Simulation summary

[PBEsol] trigonal In3NPAs (#156): lattice parameter along the a axis = 3.981 angstrom, unit-cell parameter c = 9.940 angstrom, D_calc = 5.652 g cm⁻³, ⟨d_NN⟩ = 2.368 angstrom
[PBEsol] monoclinic HfSnO4 (#11): lattice parameter along the a axis = 5.437 angstrom, unit-cell parameter b = 3.445 angstrom, unit-cell parameter c = 7.529 angstrom, D_calc = 8.673 g cm⁻³, ⟨d_NN⟩ = 2.038 angstrom, cell angle beta (conventional cell) = 101.2 deg
[PBE] hexagonal ordered Ba0.5Sr0.5Pt5 (#191), +2% isotropic strain within the (0001) plane: lattice parameter along the a axis = 5.648 angstrom, unit-cell parameter c = 8.631 angstrom, D_calc = 15.15 g cm⁻³, ⟨d_NN⟩ = 2.794 angstrom, shortest center-to-vertex distance in the Ba coordination polyhedron = 3.261 angstrom, maximum first-shell Ba–neighbour separation r_max = 3.559 angstrom
[LDA] Ti4TaNb2Al9 (Pmmm), +2% biaxial strain in the (010) plane: lattice parameter along the a axis = 5.664 angstrom, unit-cell parameter b = 5.497 angstrom, unit-cell parameter c = 8.238 angstrom, D_calc = 5.186 g cm⁻³, ⟨d_NN⟩ = 2.744 angstrom, shortest center-to-vertex distance in the Ti coordination polyhedron = 2.749 angstrom
[PBEsol] trigonal AgPd2AuIn2 (#156), -0.8% isotropic strain within the (11-20) plane: lattice parameter along the a axis = 4.548 angstrom, unit-cell parameter c = 5.625 angstrom, D_calc = 12.21 g cm⁻³, ⟨d_NN⟩ = 2.751 angstrom, shortest center-to-vertex distance in the Ag coordination polyhedron = 2.737 angstrom, maximum first-shell Ag–neighbour separation r_max = 3.359 angstrom
[r²SCAN] orthorhombic ordered Zr0.5Ti0.5Sn (#31), -1.5% isotropic strain within the (010) plane: lattice parameter along the a axis = 4.174 angstrom, unit-cell parameter b = 7.416 angstrom, unit-cell parameter c = 5.528 angstrom, D_calc = 7.307 g cm⁻³, ⟨d_NN⟩ = 2.806 angstrom, shortest center-to-vertex distance in the Zr coordination polyhedron = 2.866 angstrom
[PBEsol] trigonal WSiC2 (#156), at p = 8 GPa: lattice parameter along the a axis = 3.060 angstrom, unit-cell parameter c = 21.88 angstrom, D_calc = 8.831 g cm⁻³, ⟨d_NN⟩ = 1.920 angstrom, shortest center-to-vertex distance in the Si coordination polyhedron = 1.864 angstrom, maximum first-shell Si–neighbour separation r_max = 1.888 angstrom
[PBEsol] tetragonal Pb2Hg3S5 (#119), -2% isotropic strain within the (001) plane: lattice parameter along the a axis = 4.188 angstrom, unit-cell parameter c = 32.40 angstrom, D_calc = 6.878 g cm⁻³, ⟨d_NN⟩ = 2.626 angstrom, shortest center-to-vertex distance in the Hg coordination polyhedron = 2.550 angstrom, maximum first-shell Hg–neighbour separation r_max = 2.551 angstrom
[PBEsol] monoclinic ordered Ge0.125Si0.875 (#8), +3.6% isotropic strain within the (001) plane: lattice parameter along the a axis = 13.29 angstrom, unit-cell parameter b = 4.008 angstrom, unit-cell parameter c = 6.574 angstrom, D_calc = 2.607 g cm⁻³, ⟨d_NN⟩ = 2.383 angstrom, shortest center-to-vertex distance in the Ge coordination polyhedron = 2.421 angstrom
[PBE] Si3C5, sheet: lattice parameter along the a axis = 3.017 angstrom, unit-cell parameter b = 5.204 angstrom, ⟨d_NN⟩ = 1.592 angstrom, thickness between the outermost atoms = 3.208 angstrom, shortest center-to-vertex distance in the C coordination polyhedron = 1.373 angstrom, maximum first-shell C–neighbour separation r_max = 1.728 angstrom
[rev-vdW-DF2] MgSnO2 (P4mm): lattice parameter along the a axis = 3.868 angstrom, unit-cell parameter c = 4.801 angstrom, D_calc = 4.045 g cm⁻³, ⟨d_NN⟩ = 2.056 angstrom
[PBE] trigonal Ta2Nb2CN3 (#156): lattice parameter along the a axis = 3.004 angstrom, unit-cell parameter c = 11.09 angstrom, D_calc = 11.53 g cm⁻³, ⟨d_NN⟩ = 2.201 angstrom
[r²SCAN] rhombohedral WNbCSi (#160), +2.4% isotropic strain within the (0001) plane: lattice parameter along the a axis = 3.205 angstrom, unit-cell parameter c = 18.71 angstrom, D_calc = 9.488 g cm⁻³, ⟨d_NN⟩ = 2.280 angstrom, shortest center-to-vertex distance in the Si coordination polyhedron = 2.653 angstrom, maximum first-shell Si–neighbour separation r_max = 3.205 angstrom
[PBE] triclinic WO3 (#1): lattice parameter along the a axis = 7.379 angstrom, unit-cell parameter b = 7.731 angstrom, unit-cell parameter c = 8.073 angstrom, D_calc = 5.952 g cm⁻³, ⟨d_NN⟩ = 1.810 angstrom, shortest interatomic distance involving W = 1.701 angstrom; vs experiment: WO3 (P21/c): density = 7.16 g/cm³
[PBEsol] cubic Ge3N4 (#220): lattice parameter along the a axis = 6.811 angstrom, D_calc = 5.758 g cm⁻³, ⟨d_NN⟩ = 1.849 angstrom; vs experiment: Ge3N4 (hexagonal): density = 5.25 g/cm³ (powder, 298 K)
[LDA] monoclinic ordered Ga0.75Al0.25As (#8), -4.5% isotropic strain within the (010) plane: lattice parameter along the a axis = 14.11 angstrom, unit-cell parameter b = 4.125 angstrom, unit-cell parameter c = 6.561 angstrom, D_calc = 5.263 g cm⁻³, ⟨d_NN⟩ = 2.382 angstrom, shortest center-to-vertex distance in the Ga coordination polyhedron = 2.381 angstrom
[PBEsol] MgZnO2 (P4/mmm), +0.75% biaxial strain in the (001) plane: lattice parameter along the a axis = 3.026 angstrom, unit-cell parameter c = 4.211 angstrom, D_calc = 5.239 g cm⁻³, ⟨d_NN⟩ = 2.106 angstrom, shortest center-to-vertex distance in the Zn coordination polyhedron = 2.106 angstrom, maximum first-shell Zn–neighbour separation r_max = 2.140 angstrom
[PBE] H-LaBO3, under uniaxial strain of -2% in the [001] direction: lattice parameter along the a axis = 4.209 angstrom, unit-cell parameter b = 5.131 angstrom, unit-cell parameter c = 6.300 angstrom, D_calc = 5.065 g cm⁻³, ⟨d_NN⟩ = 1.585 angstrom, shortest center-to-vertex distance in the O coordination polyhedron = 1.381 angstrom; vs experiment: LaBO3 (P21/m): a = 6.348, b = 5.084, c = 4.186 Å (diffraction, on the paper's own axes); unstrained LaBO3 (high-temperature monoclinic, P21/m): density = 5.06 g/cm³ (directly measured density)
[PBEsol] orthorhombic ZrPtSi (#62), +2.25% isotropic strain within the (001) plane: lattice parameter along the a axis = 6.732 angstrom, unit-cell parameter b = 3.974 angstrom, unit-cell parameter c = 7.424 angstrom, D_calc = 10.51 g cm⁻³, ⟨d_NN⟩ = 2.577 angstrom, shortest center-to-vertex distance in the Si coordination polyhedron = 2.484 angstrom; vs experiment: ZrPtSi (Pnma): a = 6.597, b = 3.902, c = 7.539 Å (quoted from experiment, on the paper's own axes)
[PBEsol] SnC (P63mc), at 4 GPa: lattice parameter along the a axis = 3.523 angstrom, unit-cell parameter c = 11.52 angstrom, D_calc = 7.009 g cm⁻³, ⟨d_NN⟩ = 2.158 angstrom, shortest center-to-vertex distance in the C coordination polyhedron = 2.157 angstrom, maximum first-shell C–neighbour separation r_max = 2.164 angstrom
[PBE+D3(BJ)] trigonal Mo3ReS5Se3 (#156), under uniaxial strain of +3% in the [1-100] direction: lattice parameter along the a axis = 3.278 angstrom, unit-cell parameter c = 24.33 angstrom, D_calc = 6.515 g cm⁻³, ⟨d_NN⟩ = 2.438 angstrom, shortest center-to-vertex distance in the Mo coordination polyhedron = 2.405 angstrom, maximum first-shell Mo–neighbour separation r_max = 2.545 angstrom
[PBEsol] cubic NbCo2 (#227), +1% isotropic strain within the (111) plane: lattice parameter along the a axis = 6.665 angstrom, D_calc = 9.457 g cm⁻³, ⟨d_NN⟩ = 2.475 angstrom, shortest center-to-vertex distance in the Co coordination polyhedron = 2.343 angstrom, maximum first-shell Co–neighbour separation r_max = 2.370 angstrom, perpendicular strain ε_⊥ along the (111) normal = -0.684 %; vs experiment: unstrained NbCo2 (C15, Fd-3m): a = 6.773 Å (298 K)
[PBE] SnSi3O8 (C2/m), -2% uniaxial strain along [010]: lattice parameter along the a axis = 8.729 angstrom, unit-cell parameter b = 5.592 angstrom, unit-cell parameter c = 4.433 angstrom, D_calc = 5.082 g cm⁻³, ⟨d_NN⟩ = 1.800 angstrom, shortest center-to-vertex distance in the Sn coordination polyhedron = 1.998 angstrom
[PBE] cubic AuSb2 (#205): lattice parameter along the a axis = 6.782 angstrom, D_calc = 9.378 g cm⁻³, ⟨d_NN⟩ = 2.814 angstrom; vs experiment: a = 6.659 Å (aurostibite), density = 9.91 g/cm³ (aurostibite, calculated from lattice constant, X-ray)
[PBEsol] rhombohedral Zn7S4Se3 (#160), -1.2% isotropic strain within the (0001) plane: lattice parameter along the a axis = 3.827 angstrom, unit-cell parameter c = 66.99 angstrom, D_calc = 4.824 g cm⁻³, ⟨d_NN⟩ = 2.347 angstrom, shortest center-to-vertex distance in the Se coordination polyhedron = 2.393 angstrom, maximum first-shell Se–neighbour separation r_max = 2.437 angstrom
[PBE] monoclinic WGeSi (#6), +2% isotropic strain within the (001) plane: lattice parameter along the a axis = 4.751 angstrom, unit-cell parameter b = 4.745 angstrom, unit-cell parameter c = 8.010 angstrom, D_calc = 10.47 g cm⁻³, ⟨d_NN⟩ = 2.636 angstrom, shortest center-to-vertex distance in the Ge coordination polyhedron = 2.635 angstrom
[rev-vdW-DF2] trigonal GaB3N2P2 (#156): lattice parameter along the a axis = 3.085 angstrom, unit-cell parameter c = 13.38 angstrom, D_calc = 2.893 g cm⁻³, ⟨d_NN⟩ = 1.781 angstrom
[r²SCAN] rhombohedral TaNbVC2 (#160), under uniaxial strain of +0.75% in the [0001] direction: lattice parameter along the a axis = 3.087 angstrom, unit-cell parameter c = 21.82 angstrom, D_calc = 9.647 g cm⁻³, ⟨d_NN⟩ = 2.145 angstrom, shortest center-to-vertex distance in the Ta coordination polyhedron = 2.145 angstrom, maximum first-shell Ta–neighbour separation r_max = 2.145 angstrom
[PBE] tetragonal ZrTaCoSi2 (#119), -2% isotropic strain within the (001) plane: lattice parameter along the a axis = 3.735 angstrom, unit-cell parameter c = 11.23 angstrom, D_calc = 8.212 g cm⁻³, ⟨d_NN⟩ = 2.502 angstrom, shortest center-to-vertex distance in the Co coordination polyhedron = 2.488 angstrom, maximum first-shell Co–neighbour separation r_max = 2.641 angstrom
[PBE+D3(BJ)] orthorhombic HfTe5 (#63), +2% isotropic strain within the (010) plane: lattice parameter along the a axis = 4.035 angstrom, unit-cell parameter b = 14.18 angstrom, unit-cell parameter c = 13.76 angstrom, D_calc = 6.891 g cm⁻³, ⟨d_NN⟩ = 2.894 angstrom, shortest center-to-vertex distance in the Te coordination polyhedron = 2.779 angstrom; vs experiment: HfTe5 (Cmcm): a = 3.964, b = 14.443, c = 13.684 Å (10 K, powder diffraction, on the paper's own axes); unstrained HfTe5 (Cmcm): density = 6.806 g/cm³ (298 K, pycnometry)
[PBE] Sr3ZrTi2O9 (P4/mmm): lattice parameter along the a axis = 4.036 angstrom, unit-cell parameter c = 12.01 angstrom, D_calc = 5.040 g cm⁻³, ⟨d_NN⟩ = 2.142 angstrom, shortest center-to-vertex distance in the O coordination polyhedron = 1.927 angstrom, maximum first-shell O–neighbour separation r_max = 2.127 angstrom
[PBE] Ge2BiSbTe5 (Cm), +3% biaxial strain in the (010) plane: lattice parameter along the a axis = 14.19 angstrom, unit-cell parameter b = 6.147 angstrom, unit-cell parameter c = 10.02 angstrom, D_calc = 5.877 g cm⁻³, ⟨d_NN⟩ = 2.842 angstrom, shortest center-to-vertex distance in the Te coordination polyhedron = 2.717 angstrom